Simulation summary

Within DFT (PBEsol), Nb$_{3}$WC$_{4}$ (space group Pm$\bar{3}$m, No. 221) is found to have a ΔH$_{f}$ of -0.43 eV per atom. Within MACE-MPA-0+D3(BJ) (machine-learned potential), the zinc-blende InP (1 1 0) surface (6.3 Å slab) is found to have a surface energy per unit area of 0.78 J/m². Measurements on it find a surface energy of 0.86 J/m² (single crystal, (110) face, indentation bend fracture). orthorhombic PdSe$_{2}$ (space group Pbca, No. 61) was studied in optB88-vdW (remark: doubtful: the average over energy may be far from the value at the Fermi level itself, and can even change the other way), where its N(E) within ~0.4 eV of E$_{F}$ equals 0.588 states/eV per atom. Sc$_{2}$ZnPb (space group P4/mmm, No. 123) was studied in PET-OMAD-S (machine-learned potential), where its cell volume per atom equals 20.7 Å^3/atom. Within WC, a 2D form of CdTeMoO$_{6}$ (space group P$\bar{4}$2$_{1}$m, No. 113) (2-layer) is found to have an ionization potential (IP) of 8.07 eV. $\mathrm{Rh_{Mo}}^{0}$ in MoRh (space group R$\bar{3}$m, No. 166) (in-plane biaxial strain of -1%, (0001) orientation (pseudocubic {111}), 32-atom simulation cell, Mo-rich growth conditions) was studied in r2SCAN meta-GGA, where its ΔE$_{f}$ equals -0.60 eV. Within DFT (PBEsol), the (001) surface of TiAl2 (space group Cmcm) (5.6 Å film) is found to have a surface energy per unit area of 1.86 J/m². $\mathrm{Cd_{Au}}$ in I-AuBr (dopant: Cd, 25%) was studied in PBE+D3(BJ), where its mean distance between the dopant and its 2 nearest neighbours equals 2.857 Å and its change in average atomic volume equals 1.849 %. The (110) surface of rock-salt LiCl (space group Fm-3m) (5.4 Å film) was studied in PBE+D3, where its ionization potential (IP) equals 5.95 eV. Within DFT-LDA, $\mathrm{Ba_{Mo}}^{0}$ in cubic perovskite BaMoO$_{3}$ (space group Pm$\bar{3}$m, No. 221) (35-atom supercell, referenced to the pure elements) (remark: doubtful: it includes the strain energy of another functional's geometry) is found to have a ΔE$_{f}$ of 1.11 eV. YNbO$_{4}$ (space group P2$_{1}$, No. 4) was studied in MACE-MPA-0 (machine-learned potential), where its cell volume per atom equals 12.5 Å^3/atom. In experiments on YNbO4 (C2/c), the volume is 12.36 Å³/atom (diffraction). GeSiO$_{4}$ (space group P2$_{1}$, No. 4) was studied in SevenNet-l3i5 (machine-learned potential), where its cell volume per atom equals 15.5 Å^3/atom. Within PET-OMAD-S+D3(BJ) (machine-learned potential), In5GaSe6 (space group Cm) is found to have a ΔH$_{f}$ of -0.44 eV per atom. Al5P2As3 (space group R3m) was studied in PBEsol0, where its theoretical widest band gap in the vicinity of the Fermi level equals 2.624 eV and its theoretical occupied-unoccupied gap equals 2.624 eV. SiO$_{2}$ (space group Pna2$_{1}$, No. 33) was studied in Vashishta (force field), where its cell volume per atom equals 14.1 Å^3/atom. In experiments on SiO2 (P3221), the volume is 12.55 Å³/atom (diffraction). Fe4Co6MnNi5 (space group Fmmm) was studied in MEAM (force field), where its isotropic shear modulus μ (Hill approximation) equals 80.42 GPa, its polycrystalline Young's modulus (Hill) equals 212.7 GPa, its highest Γ-point phonon frequency of the simulation cell equals 309.0 1/cm, its ν (Hill average) equals 0.323, its polycrystalline longitudinal elastic wave velocity v$_{l}$ equals 6.014 km s⁻¹ and its transverse wave speed c$_{T}$ in a polycrystalline solid equals 3.077 km s⁻¹. Fe substituting for W in TaW (space group Cmmm) (6.25% Fe) was studied in DFT (PBEsol), where its lattice parameter along the a axis equals 3.195 Å, its b lattice parameter equals 4.565 Å, its length of lattice vector c equals 4.489 Å, its mean distance between the dopant and its 8 nearest neighbours equals 2.742 Å and its change in average atomic volume equals -0.941 %. Within r2SCAN+D3(BJ), $\mathrm{Ga_{Te}}^{0}$ (site 1 of 2) in Ga$_{4}$Te$_{2}$SeS (space group P3m1, No. 156) (32-atom supercell, referenced to the pure elements) (remark: doubtful: it includes the strain energy of another functional's geometry) is found to have a ΔE$_{f}$ of 2.68 eV. Within DFT (PBEsol), $\mathrm{Zn_{Bi}}$ in a sheet of BiSbSe$_{3}$ (sublattice concentration 1/7) (remark: doubtful) is found to have a work function of 5.51 eV. the CuTe (1 1 0) surface (space group Fm$\bar{3}$m, No. 225) (7.6 Å slab) was studied in DFT (PBE), where its theoretical energy gap equals 0.00 eV. Within MACE-MPA-0 (machine-learned potential), the Th2S3-type Ti$_{2}$O$_{3}$ (0 0 1) surface (16.4 Å slab) is found to have a surface energy per unit area of 1.38 J/m². the RhCu$_{2}$ (0 0 1) surface (space group I4/mmm, No. 139) (16.4 Å slab) was studied in DFT (PBE), where its work function equals 4.52 eV. SnGeSi (space group Cm, No. 8) was studied in DFT (PBEsol), where its theoretical energy gap equals 0.00 eV. Nb$_{5}$SbO$_{6}$ (space group I4/mmm, No. 139) was studied in DFT (PBEsol), where its N(E) within ~0.4 eV of E$_{F}$ equals 0.369 states/eV per atom, its isotropic shear modulus μ (Hill approximation) equals 104.3 GPa, its polycrystalline Young's modulus (Hill) equals 268.0 GPa and its highest Γ-point phonon frequency of the simulation cell equals 617.0 1/cm. the SrCaTe$_{2}$ (1 1 0) surface (space group P4/mmm, No. 123) (16.2 Å slab) was studied in LAK, where its ionization potential (IP) equals 4.79 eV. Within DFT (PBEsol), Pb$_{6}$S$_{5}$Se (space group P$\bar{3}$m1, No. 164) is found to have a lowest zone-center optical phonon frequency (negative if imaginary) of 28.84 1/cm. Within DFT (PBE), the (001) surface of MoNi4 (space group I4/m) (7.0 Å film) (remark: doubtful: it includes the strain energy of another functional's geometry) is found to have a surface energy per unit area of 2.51 J/m². Within DFT (PBE), the (110) surface of NiPdSi (space group F-43m) (7.8 Å film) is found to have a N(E) within ~0.2 eV of E$_{F}$ of 0.614 states/eV per atom. N substituting for O in Ba2TiPbO6 (space group Fm-3m) (16.7% N) was studied in RPBE, where its total magnetic moment per cell equals 1 μB and its largest single-site spin moment (m$_{max}$) equals 0.292 μB. Within HSE06 hybrid DFT, $\mathrm{V_{Sn}}^{0}$ (site 3 of 4) in ZrSnC$_{2}$ (space group P3m1, No. 156) (48-atom supercell) (remark: doubtful: the moment doesn't fit the electron count, so bands are partly filled on this k-mesh) is found to have a theoretical widest band gap in the vicinity of the Fermi level of 0.329 eV, a theoretical occupied-unoccupied gap of 0.000 eV, a total magnetic moment per cell of 1.5 μB and a largest single-site spin moment (m$_{max}$) of 0.405 μB. Within BLYP+D3, the InGaAlP$_{3}$ (0 1 0) surface (space group Imm2, No. 44) (4.0 Å slab) is found to have an ionization potential (IP) of 5.04 eV. Hf$_{2}$Nb$_{4}$C$_{5}$ (space group C2, No. 5) was studied in DFT (PBEsol), where its cell volume per atom equals 12.4 Å^3/atom.